Q: What does r2SCAN give for tetragonal Sr₃SiO₅ (space group #140)?
A: The computed least direct gap is 4.67 eV.

Q: What does HSE06 give for monoclinic K₂NaAlH₅ (space group #5)?
A: The computed least direct gap is 0.78 eV.

Experimentally, Li3CaMnN3 (R-3) has a band gap of 1.19 eV (powder, diffuse reflectance).
Task: estimate the r2SCAN result for rhombohedral Li₃CaMnN₃ (space group #148).
Answer: computed least direct gap 1.53 eV

Q: What does r2SCAN+rVV10 give for rhombohedral MnUF₆ (space group #148)?
A: The computed least direct gap is 1.25 eV.